Simulation summary

According to r²SCAN, Rb6In5GeAs6 (space group No. 2) (middle pair) (remark: doubtful) has an interaction energy of the pair (negative for attraction) of -0.036 eV.
At the r²SCAN level, a (100) slab of ZrIrSi (space group No. 62) (9.8 Å film) shows a density of states within about 0.2 eV of the Fermi level of 0.474 states/eV per atom.
According to MACE-MPA-0 (machine-learned potential), a (11-20) slab of CoAgCu5 (space group No. 160) (3.9 Å film) has a surface energy of 1.38 J/m2.
At the rVV10 level, a nanosheet of V2CAs2 (space group No. 166) (1 layer) shows a density of states within about 0.2 eV of the Fermi level of 0.741 states/eV per atom.
According to HSE, a (11-20) slab of K2PbSnAs2 (space group No. 156) (4.2 Å film) has a calculated band gap of 1.40 eV.
At the GGA-PBEsol level, a (11-20) slab of Pb4SnS4Te (space group No. 160) (8.5 Å film) (remark: doubtful: the cells may differ in a second way, such as a distortion that only some of them made, so their differences needn't come from the stated change) shows a surface energy of 0.33 J/m2.
According to SOGGA, neutral antisite yttrium on the scandium sublattice (Y_Sc) in YScAl2N4 (space group No. 12) (32-atom cell, from the pure elements) (remark: doubtful: it includes the strain energy of another functional's geometry) has a formation energy of 0.92 eV.
According to r²SCAN, silicon on the germanium site (Si_Ge) in wurtzite-derived magnesium germanium nitride (1 in 8) has a calculated widest gap near the Fermi level of 3.552 eV and a calculated gap between filled and empty levels of 3.552 eV. As measured, MgGeN2 (Pna21) has a band gap of 4.28 eV (film, optical transmittance).
At the LDA level, tin on the indium site (Sn_In) (site 1 of 4) in In4Se3S (space group No. 160) (1 in 16) (remark: doubtful: it includes the strain energy of another functional's geometry) shows a substitution energy of 1.25 eV.
According to r2SCAN+SOC, a (100) slab of ZrNbSb (space group No. 62) (3.7 Å film) has a calculated band gap of 0.00 eV.
At the r²SCAN level, a (010) slab of Ba3TcO6 (space group No. 12) (12.0 Å film) shows a mean distance to the nearest neighbour of 2.117 Å, a distance between the film's outermost nuclei of 11.23 Å and a shortest distance between two atoms of 1.769 Å.
At the MS-B86bl level, the (110) surface of pyrite-type GeN2 (space group Pa-3) (8.3 Å film) (remark: doubtful: the cell isn't fully relaxed) shows a surface energy of 2.27 J/m2.